Computed values

* monoclinic selenium (space group #12), at 1 GPa: DFT-r2SCAN cell volume per atom 22.5 Å^3/atom; vs observed: Se (P21/c) at ambient pressure: volume 30.13 Å³/atom (diffraction)
* Re2S3Te (space group P3m1): rVV10 cell volume per atom 20.2 Å^3/atom
* monoclinic arsenic selenide (space group #12): DFT (LDA) cell volume per atom 22.2 Å^3/atom; vs observed: volume 23.13 Å³/atom (diffraction)
* rhombohedral Mg3Ni3MnO8 (space group #166): PBE+U cell volume per atom 10.0 Å^3/atom
* tetragonal mercury dihydride (space group #136): PET-MAD-S 1.6 (machine-learned potential) cell volume per atom 15.6 Å^3/atom
* monoclinic ZrO2 (space group P21/c), +1.6% biaxial strain in the (100) plane: PET-MAD-S 1.6 (machine-learned potential) cell volume per atom 12.0 Å^3/atom; vs observed: unstrained ZrO2 (P21/c): volume 11.70 Å³/atom (diffraction)
* trigonal AuNiSn2 (space group #156): PET-OMat-S (machine-learned potential) cell volume per atom 20.2 Å^3/atom
* monoclinic hafnium silicate (space group #4), -3% biaxial strain in the (001) plane: DFT-r2SCAN cell volume per atom 18.9 Å^3/atom; vs observed: unstrained HfSiO4 (I41/amd): volume 10.73 Å³/atom (diffraction)
* cubic SrCaRu2O6 (space group #225): DFT-PBE cell volume per atom 12.2 Å^3/atom
* spinel zinc chromite: DFT-PBEsol (remark: not the ground state) cell volume per atom 10.2 Å^3/atom; vs observed: volume 10.32 Å³/atom (298 K, diffraction)
* tetragonal Ga2AlSb3 (space group #119): DFT (LDA) cell volume per atom 28.4 Å^3/atom
* ZrTi3V2N6 (space group Pmm2), +0.8% biaxial strain in the (001) plane: PET-MAD-S 1.6 (machine-learned potential) cell volume per atom 9.8 Å^3/atom
* orthorhombic W2IrAg (space group #25), at 3 GPa: MACE-MPA-0 (machine-learned potential) cell volume per atom 15.4 Å^3/atom
* Na2Li2MnO4 (space group Cmcm): PBE+U cell volume per atom 12.6 Å^3/atom
* hexagonal ordered Ge0.75Si0.25 (space group #187), +1% uniaxial strain along [0001]: DFT-PBEsol cell volume per atom 22.3 Å^3/atom
* α-quartz SiO2 (space group P3221), +0.75% biaxial strain in the (11-20) plane: Tersoff (force field) cell volume per atom 13.9 Å^3/atom; vs observed: unstrained SiO2 (P3121): volume 12.58 Å³/atom (diffraction)